Simulation summary

Experiment gives ThNi2 (P6/mmm) a volume of 17.50 Å³/atom (diffraction). With r2SCAN meta-GGA, we obtain for AlB2-type ThNi2 a volume of 18.1 Å³/atom.